HSE06 gives Li2InScSSe3 (space group P1) a theoretical density of 3.608 g/cm^3, an avg. NN distance rNN of 2.502 Å, a lattice parameter along the a axis of 5.907 Å, a unit-cell edge length b of 5.942 Å, a unit-cell edge length c of 7.145 Å and an average nearest-neighbor distance at the 4-coordinate Sc site of 2.541 Å. HSE06 predicts that CrAlF6 (space group P4/mmm) (P4/mmm configuration, 33% heteroatomic pairs) has a theoretical density of 3.134 g/cm^3 and an avg. NN distance rNN of 1.832 Å. PBEsol gives NiLi8 (space group I4/mmm) a theoretical density of 1.268 g/cm^3, an avg. NN distance rNN of 2.654 Å, a lattice parameter along the a axis of 8.555 Å, a unit-cell edge length c of 4.088 Å and an average nearest-neighbor distance at the 12-coordinate Li site of 2.886 Å. r2SCAN gives Ti2Nb2Ge3 (space group R-3m) a theoretical density of 6.564 g/cm^3, an avg. NN distance rNN of 2.585 Å, a lattice parameter along the a axis of 3.953 Å, a unit-cell edge length c of 28.01 Å and an average nearest-neighbor distance at the 6-coordinate Ge site of 2.612 Å. HSE06 gives NaLu2NbO6 (space group R3) (R3 configuration, 12% heteroatomic pairs) a theoretical density of 6.758 g/cm^3, an avg. NN distance rNN of 2.023 Å, a lattice parameter along the a axis of 5.526 Å and a unit-cell edge length c of 31.33 Å. r2SCAN gives purple plague (AuAl2) (uniaxially strained by +2% along [110]) a theoretical density of 7.644 g/cm^3, an avg. NN distance rNN of 2.599 Å, a shortest bond length from Al to its first coordination sphere of 2.599 Å, a longest Al–X distance (X = first-shell neighbor) of 2.614 Å and a mean lateral strain ε_lat of -0.640 %. In the lab, unstrained AuAl2 (fcc, Fm-3m) shows a density of 7.71 g/cm³ (X-ray density from lattice constant). r2SCAN gives Zn3Sn2Se5 (space group I4/mmm) a theoretical density of 6.176 g/cm^3, an avg. NN distance rNN of 2.688 Å, a lattice parameter along the a axis of 4.010 Å, a unit-cell edge length c of 27.71 Å and an average nearest-neighbor distance at the 6-coordinate Zn site of 2.796 Å. r2SCAN predicts that cubic Laves phase HfCo2 has a theoretical density of 12.04 g/cm^3, an avg. NN distance rNN of 2.576 Å, a lattice parameter along the a axis of 6.890 Å and an average nearest-neighbor distance at the 6-coordinate Co site of 2.436 Å. Experimentally, HfCo2 (Fd-3m) has a = 6.896 Å (C15, 298 K). PBEsol gives LuGa3 (space group Pm-3m) a theoretical density of 9.031 g/cm^3, an avg. NN distance rNN of 2.923 Å, a lattice parameter along the a axis of 4.134 Å and an average nearest-neighbor distance at the 12-coordinate Lu site of 2.923 Å. In the lab, it shows a = 4.19 Å (cubic AuCu3-type, powder X-ray diffraction). r2SCAN predicts that Pd4In3Sn3 (space group Pm) has a theoretical density of 9.117 g/cm^3, an avg. NN distance rNN of 2.747 Å, a lattice parameter along the a axis of 5.578 Å, a unit-cell edge length b of 9.185 Å, a unit-cell edge length c of 8.008 Å and a β (conventional cell) of 90.25 °. PBEsol predicts that RbNaRhF6 (space group P312) has a theoretical density of 3.297 g/cm^3, an avg. NN distance rNN of 2.060 Å, a lattice parameter along the a axis of 5.697 Å, a unit-cell edge length c of 5.828 Å and an average nearest-neighbor distance at the 6-coordinate Rh site of 1.918 Å. rev-vdW-DF2 predicts that TlPb2F5 (space group I4/mmm) has a theoretical density of 7.955 g/cm^3, an avg. NN distance rNN of 2.427 Å, a lattice parameter along the a axis of 4.702 Å, a unit-cell edge length c of 13.48 Å and an average nearest-neighbor distance at the 12-coordinate Tl site of 3.092 Å. r2SCAN predicts that Hf2Nb2Ge3 (space group R-3m) has a theoretical density of 9.258 g/cm^3, an avg. NN distance rNN of 2.630 Å, a lattice parameter along the a axis of 4.008 Å, a unit-cell edge length c of 29.42 Å and an average nearest-neighbor distance at the 6-coordinate Hf site of 2.740 Å. r2SCAN predicts that Mg3PtAg2 (space group P4/mmm) has a theoretical density of 7.828 g/cm^3, an avg. NN distance rNN of 2.790 Å, a lattice parameter along the a axis of 3.216 Å, a unit-cell edge length c of 9.920 Å and an average nearest-neighbor distance at the 8-coordinate Pt site of 2.723 Å. r2SCAN+rVV10 gives SnGe2S3 (space group P21/m) a theoretical density of 4.370 g/cm^3, an avg. NN distance rNN of 2.443 Å, a lattice parameter along the a axis of 5.672 Å, a unit-cell edge length b of 3.737 Å, a unit-cell edge length c of 12.99 Å and a β (conventional cell) of 96.27 °. r2SCAN predicts that TaMoNiGa5 (space group Pmm2) has a theoretical density of 9.664 g/cm^3, an avg. NN distance rNN of 2.596 Å, a lattice parameter along the a axis of 3.632 Å, a unit-cell edge length b of 3.691 Å, a unit-cell edge length c of 8.772 Å and an average nearest-neighbor distance at the 12-coordinate Ta site of 2.799 Å. r2SCAN predicts that W4GeC (space group P2/c) has a theoretical density of 14.57 g/cm^3, an avg. NN distance rNN of 2.186 Å, a lattice parameter along the a axis of 5.244 Å, a unit-cell edge length b of 7.113 Å, a unit-cell edge length c of 5.043 Å and a β (conventional cell) of 96.56 °. PBEsol gives CoPt2Ni8 (space group C2/m) a theoretical density of 12.22 g/cm^3, an avg. NN distance rNN of 2.439 Å, a lattice parameter along the a axis of 12.80 Å, a unit-cell edge length b of 3.582 Å, a unit-cell edge length c of 5.664 Å and a β (conventional cell) of 106.1 °. r2SCAN gives Sr4TiGeO8 (space group Cmmm) a theoretical density of 5.338 g/cm^3, an avg. NN distance rNN of 2.090 Å, a lattice parameter along the a axis of 5.451 Å, a unit-cell edge length b of 12.54 Å, a unit-cell edge length c of 5.449 Å and an average nearest-neighbor distance at the 6-coordinate Ti site of 1.963 Å. r2SCAN predicts that Ta5Al (space group C2/m) has a theoretical density of 14.52 g/cm^3, an avg. NN distance rNN of 2.842 Å, a lattice parameter along the a axis of 10.35 Å, a unit-cell edge length b of 3.480 Å, a unit-cell edge length c of 6.188 Å and a β (conventional cell) of 107.1 °. r2SCAN gives W2AlInS8 (space group Cm) a theoretical density of 5.260 g/cm^3, an avg. NN distance rNN of 2.350 Å, a lattice parameter along the a axis of 11.32 Å, a unit-cell edge length b of 6.913 Å, a unit-cell edge length c of 6.242 Å and a β (conventional cell) of 97.97 °. r2SCAN predicts that KLaNb2O6 (space group C2/m) has a theoretical density of 4.231 g/cm^3, an avg. NN distance rNN of 2.060 Å, a lattice parameter along the a axis of 11.94 Å, a unit-cell edge length b of 5.528 Å, a unit-cell edge length c of 5.925 Å and a β (conventional cell) of 112.7 °. r2SCAN+D3(BJ) gives TaZr2Se4Te2 (space group P3m1) a theoretical density of 6.413 g/cm^3, an avg. NN distance rNN of 2.737 Å, a lattice parameter along the a axis of 3.687 Å, a unit-cell edge length c of 20.56 Å and an average nearest-neighbor distance at the 6-coordinate Zr site of 2.708 Å. r2SCAN gives SrLaO4 (space group C2/m) (C2/m configuration, 64% heteroatomic pairs) a theoretical density of 4.989 g/cm^3, an avg. NN distance rNN of 2.011 Å, a lattice parameter along the a axis of 14.60 Å, a unit-cell edge length b of 4.088 Å, a unit-cell edge length c of 6.968 Å and a β (conventional cell) of 111.5 °.